[r2SCAN] melilite-type Nd2Be2SiO7: energy of formation = -3.4 eV per atom
[r2SCANh] Rb16Li8Al8H47Cl [P1]: energy of formation = -0.4 eV per atom
[r2SCANh] Sc3IrO6 [R-3]: energy of formation = -3.1 eV per atom
[HSE06] SnNbO4 [Cm]: energy of formation = -2.1 eV per atom
[r2SCAN+rVV10] Cd8Zn3PtTe12 [P1]: energy of formation = -0.4 eV per atom
[r2SCAN] Zr30AlSn18Si5 [R-3m]: energy of formation = -0.8 eV per atom
[r2SCANh] Li16Tl15CuZn16S32 [P1], no spin: energy of formation = -1.0 eV per atom
[r2SCAN+rVV10] Cs4TlBi3 [P2_1/c]: energy of formation = -0.5 eV per atom
[r2SCAN+rVV10] Ba2NiRh [R3m]: energy of formation = -0.1 eV per atom
[r2SCAN+rVV10] Pb31SbSe32 [R3m]: energy of formation = -0.6 eV per atom
[r2SCAN] KCu4As2 [R-3m]: energy of formation = -0.2 eV per atom
[LDA] Ca4Ag3In [R-3m]: energy of formation = -0.4 eV per atom
[r2SCAN] Ag8H [Fm-3m], no spin: energy of formation = 0.1 eV per atom
[r2SCAN] Tb2NiAl4Si2 [I4/mmm]: energy of formation = -0.7 eV per atom
[r2SCAN+rVV10] In31OsTe16S32 [Cm]: energy of formation = -0.6 eV per atom
[r2SCAN] Mn3C2 [R-3c]: energy of formation = 0.0 eV per atom
[r2SCAN+rVV10] cotunnite (PbCl2) [Pnma]: energy of formation = -1.5 eV per atom [experiment: formation enthalpy -359.1 kJ/mol (C23, 298 K)]
[r2SCAN+rVV10] α-gallium, no spin: energy of formation = 0.0 eV per atom
[r2SCAN+U] Na2CaV4O12 [P4/nbm]: energy of formation = -2.5 eV per atom
[r2SCAN+rVV10] Ag8ZrTe6 [R-3]: energy of formation = -0.3 eV per atom
[r2SCAN] CaAgPO4 [Cmcm]: energy of formation = -2.4 eV per atom
[r2SCAN] Hf3NiC [Cmcm]: energy of formation = -0.7 eV per atom
[r2SCAN] Ti2Cu3 [P4/nmm]: energy of formation = -0.1 eV per atom [experiment: formation enthalpy -0.09701 eV/atom (calorimetry)]
[r2SCAN] TaPd6Cu5 [Pmmm]: energy of formation = -0.2 eV per atom